Computed values

Within r²SCAN, monoclinic CdCu₃O₄ [Pm, #6] is found to have a density of states at the Fermi level of 0.546 states/eV per atom.

Within GGA-PBE, beta-cobalt is found to have a density of states at the Fermi level of 1.132 states/eV per atom, a mean Fermi velocity of 3.908 10⁵ m/s, a spin polarisation near the Fermi level of -74.81 %, a largest spin moment on one atom of 1.655 μB, a shear modulus (Hill average) of 103.8 GPa and a Young's modulus (Hill average) of 268.3 GPa. Measurements on Co (Fm-3m) find a Young's modulus of 199.7 GPa (β (fcc), 298 K). Measurements on Co (P63/mmc) find a shear modulus of 76.5 GPa. Measurements on Co (cubic close-packed (fcc), nanocrystalline, Fm-3m) find an ordered moment of 1.8 μB (film, 21.6 nm, for Co, 300 K, SQUID magnetometry).

Within LAK, trigonal VWSb₂ [P3̄m1, #164] is found to have a density of states at the Fermi level of 1.145 states/eV per atom, a spin polarisation near the Fermi level of -14.54 % and a largest spin moment on one atom of 1.961 μB.

Within r²SCAN, gamma′-Fe4C [Pm-3m] is found to have a density of states at the Fermi level of 0.697 states/eV per atom, a spin polarisation near the Fermi level of -65.01 % and a largest spin moment on one atom of 3.200 μB.

trigonal SbGa₂AlN₄ [P3m1, #156] was studied in GGA-PBE, where its density of states at the Fermi level equals 0.372 states/eV per atom.

Within WC, Ga2PSb [P3m1] is found to have a density of states at the Fermi level of 0.069 states/eV per atom.

Within BLYP, cubic nickel(II) sulfide (NiS) [Fm3̄m, #225] (under biaxial strain of +1% in the (001) plane) is found to have a density of states at the Fermi level of 0.796 states/eV per atom, a mean Fermi velocity of 6.066 10⁵ m/s, an energy relative to the unstrained cell of 1.721 meV/atom and a mean in-plane stress, positive in tension of 2.023 GPa.

hexagonal TaNbC₂ [P6̄m2, #187] (+2.25% (101̄0) biaxial strain, out-of-plane dimension fixed) was studied in GGA-PBEsol, where its density of states at the Fermi level equals 0.859 states/eV per atom, its mean Fermi velocity equals 3.517 10⁵ m/s, its energy relative to the unstrained cell equals 25.19 meV/atom and its mean in-plane stress, positive in tension equals 15.71 GPa.

Within GGA-PBEsol, NiSi2 [Fm-3m] (-1.5% biaxial strain in the (111) plane) is found to have a density of states at the Fermi level of 0.296 states/eV per atom, a mean Fermi velocity of 6.204 10⁵ m/s, an energy relative to the unstrained cell of 5.439 meV/atom and a mean in-plane stress, positive in tension of -4.450 GPa.

trigonal Zr₄In₂BO [P3̄m1, #164] (P = 8 GPa) was studied in revTPSS, where its density of states at the Fermi level equals 0.470 states/eV per atom.

WC-type tantalum carbide was studied in GGA-PBEsol, where its density of states at the Fermi level equals 0.804 states/eV per atom and its mean Fermi velocity equals 3.866 10⁵ m/s.

Within GGA-PBE, cubic CoPdAgIn [F4̄3m, #216] (P = 4 GPa) is found to have a density of states at the Fermi level of 1.347 states/eV per atom, a mean Fermi velocity of 2.188 10⁵ m/s, a spin polarisation near the Fermi level of -73.75 % and a largest spin moment on one atom of 1.538 μB.

monoclinic MnTi₂S₂Se₂ [C2/m, #12] was studied in revPBE, where its density of states at the Fermi level equals 0.434 states/eV per atom, its spin polarisation near the Fermi level equals -45.88 % and its largest spin moment on one atom equals 3.497 μB.

Within GGA-PBEsol, Mo [Im-3m] is found to have a density of states at the Fermi level of 0.590 states/eV per atom and a mean Fermi velocity of 8.104 10⁵ m/s.

β-titanium was studied in GGA-PBEsol, where its density of states at the Fermi level equals 2.054 states/eV per atom and its mean Fermi velocity equals 3.115 10⁵ m/s.

Within r²SCAN, tetragonal CoRuV₄ [P4/mmm, #123] is found to have a density of states at the Fermi level of 1.428 states/eV per atom.

Within LDA, trigonal iridium disulfide (IrS₂) [P3̄m1, #164] is found to have a density of states at the Fermi level of 0.450 states/eV per atom and a mean Fermi velocity of 4.896 10⁵ m/s.

tetragonal MgCoNi₂C [P4/mmm, #123] (+1.5% shear deformation between [100] and [001]) was studied in r²SCAN, where its density of states at the Fermi level equals 0.621 states/eV per atom, its energy relative to the unstrained cell equals 0.635 meV/atom and its shear stress equals 1.227 GPa.

Within LDA, tetragonal Cs₂ZrF₄Br₂ [P4/mmm, #123] (+2% axial strain along [001] at fixed cross-section) (remark: doubtful) is found to have a density of states at the Fermi level of 0.412 states/eV per atom.

Within GGA-PBE, cubic tetramanganese nitride (Mn₄N) [Pm3̄m, #221] (under biaxial strain of -2.4% in the (111) plane) (remark: doubtful) is found to have a density of states at the Fermi level of 0.954 states/eV per atom, a spin polarisation near the Fermi level of 62.60 % and a largest spin moment on one atom of 2.995 μB. In experiments on unstrained Mn4N (perovskite type, Pm-3m), the ordered moment is 3.85 μB (for Mn, Mn(e) site, antiparallel to Mn(f)).

Within LDA, cubic Ta₂MoGa [Fm3̄m, #225] (remark: doubtful) is found to have a density of states at the Fermi level of 1.352 states/eV per atom.

Within PW91, monoclinic Pd₂AuAg [C2/m, #12] (P = 15 GPa) is found to have a density of states at the Fermi level of 0.525 states/eV per atom and a mean Fermi velocity of 5.718 10⁵ m/s.

trigonal HfReS₂Se₂ [P3m1, #156] was studied in r2SCAN+rVV10, where its density of states at the Fermi level equals 0.556 states/eV per atom.

Within LAK, Pb6PAs3 [R-3m] (+1% biaxial strain in the (0001) plane) (remark: doubtful: the k-mesh, or the interpolation on it, may be too coarse) is found to have a density of states at the Fermi level of 0.091 states/eV per atom.